Q: What does rev-vdW-DF2 give for WGeSi (I4mm) (remark: without LO-TO splitting)?
A: The highest-frequency Γ mode without LO–TO splitting is 358 cm⁻¹.

Task: estimate the LDA (VWN) result for a sheet of graphite (carbon) (P63/mmc) (3-layer-thick film).
Answer: calculated E_gap 0.00 eV
Measurements on C (P63/mmc) find a band gap of 0.0 eV (film, 1 layer, electrical transport in field-effect transistors).

Q: What does PBE give for the (010) surface of NaMnH4 (Cmmm) (6.8 Å film)?
A: The work function φ is 4.55 eV.

Task: estimate the PBE result for the (001) face of rocksalt sodium bromide (Fm-3m) (9.1 Å thin film).
Answer: specific surface energy 0.12 J m-2
When the (001) surface of NaBr (Fm-3m) is measured, the surface energy is 0.178 J/m² ((001) face, extrapolated to 0 K, cleavage or contact angle).

Q: What does PBE give for a neutral silicon monovacancy in stishovite (silicon dioxide) (24 atoms per supercell) (remark: doubtful: the moment doesn't fit the electron count, so bands are partly filled on this k-mesh)?
A: The total spin moment per cell is 3.257 μ_B and the largest on-site spin moment is 0.449 μ_B.

Task: estimate the PBE result for Sc3In2N5 (Immm).
Answer: calculated E_gap 1.00 eV

Q: What does PBE give for the (11-20) surface of 4H-ZnS (P63mc) (7.7 Å film)?
A: The specific surface energy is 0.38 J m-2.

Task: estimate the PBE+D3(BJ) result for a sheet of ZrSn3Se8 (P-3m1) (2 layers).
Answer: cleaving energy 0.39 J m-2

Q: What does PW91 give for CsCl-type LaZn?
A: The near-Fermi-level density of states (DOS, window half-width ≈ 0.4 eV) is 1.003 states/eV per atom.

Task: estimate the HSE06@PBE result for Ba2HfO4 (I4/mmm).
Answer: calculated minimum vertical band gap 5.174 eV

Task: estimate the PBEsol result for a neutral P-on-As antisite (site 6 of 6) in GaAl6PAs6 (P1) (28-atom cell, from the pure elements).
Answer: defect formation energy -0.19 eV

Q: What does PBE give for the (11-20) face of AlCu (P-6m2) (5.5 Å thin film)?
A: The calculated E_gap is 0.00 eV.
In experiments on bulk AlCu (body-centered orthorhombic), the band gap is 0 eV (metallic, no gap).

Task: estimate the PBE result for Cd3HgSe4 (Pm).
Answer: a-axis length 7.169 Å, cell length b 4.391 Å, lattice parameter c 7.597 Å, volumetric mass density 5.927 g/cm3, mean NN distance 2.682 Å and conventional-cell β 90.00 degrees

Q: What does PBEsol give for Fe2Co (Fmmm)?
A: The volume is 11.0 Å³ per atom.

Q: What does PBE give for the (110) face of Hf2RuNi (Fm-3m) (11.4 Å thin film)?
A: The specific surface energy is 1.71 J m-2.

Task: estimate the GFN1-xTB (tight binding) result for In6P5As (C222).
Answer: polycrystalline shear modulus in the Voigt-Reuss-Hill approximation 23.30 GPa and Hill Young's modulus E_H 62.46 GPa

Q: What does PBE0@PBE give for the (010) surface of Ga2AlP2As (Cm) (3.9 Å film)?
A: The calculated E_gap is 3.31 eV.

Task: estimate the MACE-MPA-0 (machine-learned potential) result for LaYTa2O8 (C2).
Answer: volume 13.3 Å³ per atom

Q: What does AM05 give for the neutral copper interstitial in HfGeZrTiO8 (C2) (24-atom supercell, elemental reference states) (remark: doubtful: it includes the strain energy of another functional's geometry)?
A: The defect formation energy is 4.88 eV.

Q: What does rev-vdW-DF2 give for a sheet of CrPS4 (C2/m) (2 layers)?
A: The magnetization M is 0.50 μ_B/atom.

Task: estimate the PBEsol result for Sc4InN5 (C2/m).
Answer: lowest zone-center optical phonon frequency (negative if imaginary) 128.3 cm⁻¹

Q: What does PET-OMat-S (machine-learned potential) give for MgHg2S3 (P3m1)?
A: The volume is 25.6 Å³ per atom.

Q: What does PBEsol give for NaFeAs (P4/nmm)?
A: The near-Fermi-level density of states (DOS, window half-width ≈ 0.2 eV) is 0.501 states/eV per atom.

Q: What does r2SCAN give for TlAuP2 (R3m)?
A: The near-Fermi-level density of states (DOS, window half-width ≈ 0.2 eV) is 0.571 states/eV per atom and the mean Fermi velocity ⟨v_F⟩ is 6.239 10⁵ m/s.

Task: estimate the r2SCAN result for BaSnGe2 (Cmcm) (remark: doubtful: it includes the strain energy of another functional's geometry).
Answer: formation energy referenced to the P63/mmc phases of BaSn3 and BaGe3 27.70 meV per atom

Task: estimate the rSCAN result for In2GaAlAs2N2 (Pm).
Answer: near-Fermi-level density of states (DOS, window half-width ≈ 0.4 eV) 0.070 states/eV per atom

Task: estimate the GLLB-SC result for WSeTe (Pnnm).
Answer: direction-averaged hole mass m_h (harmonic mean) 0.515 m0

Q: What does AM05 give for a neutral aluminum monovacancy in Ga3AlO6 (R3) (40-atom supercell, elemental reference states) (remark: doubtful: it includes the strain energy of another functional's geometry)?
A: The defect formation energy is 12.18 eV.

Task: estimate the PBEsol result for Fe3NiP2 (Pmn21).
Answer: volume 10.6 Å³ per atom

Task: estimate the optB86b-vdW result for TiGeSi (Fdd2) (remark: doubtful: it includes the strain energy of another functional's geometry).
Answer: ΔE_f -0.48 eV atom⁻¹

Task: estimate the LDA result for Ca2TeSe (P4/mmm).
Answer: Debye temperature from elastic wave velocities 301.7 K

Q: What does PET-MAD-S 1.6+D3(BJ) (machine-learned potential) give for a sheet of GeSSe (P3m1) (1-layer)?
A: The ΔE_f is -0.18 eV atom⁻¹.